DFT results

According to rev-vdW-DF2, ordered MnClBr0.5I0.5 in Cm (magnetic configuration: parallel) has a max. atomic spin moment ms of 4.430 μ_B. At the evGW@r2SCAN level, CuNbO3 (copper niobium oxide) in P2_1/c (ε_biax = +2% in the (001) plane, all other strains zero) shows a calculated electronic band gap of 1.80 eV. Experimentally, unstrained CuNbO3 (C2/m) has a band gap of 2.0 eV. At the optB88-vdW level, GaBPAs in R3m ((0001) biaxial strain, ε = -1.2%) shows an E_strain of 3.530 meV atom⁻¹ and a direction-averaged in-plane stress σip (positive for tension) of -2.629 GPa. According to DFT-r2SCAN, AlNi5 in Cmmm has a net magnetic moment μ of 0.37 Bohr magnetons per atom. At the DFT-PBEsol level, TlHF2 in P63/mmc shows a static k value of 14.7. At the DFT-HSE06 level, the Fe-Pb compound Fe5Pb in P4/mmm (ferromagnetic order) shows an average DOS within approximately ±0.4 eV of the Fermi level of 0.487 states/eV per atom, a spin polarization P close to the Fermi level of -49.88 % and a max. atomic spin moment ms of 3.090 μ_B. At the MS1 level, In2AlPAs2 in P3m1 shows an electron effective mass of 0.06 m₀. According to DFT-PBEsol, Ir2Pd2CoNi3Si4 in Pmm2 has an average DOS within approximately ±0.4 eV of the Fermi level of 0.561 states/eV per atom and a relative energy vs. Fmm2 ordering of 3.739 meV atom⁻¹.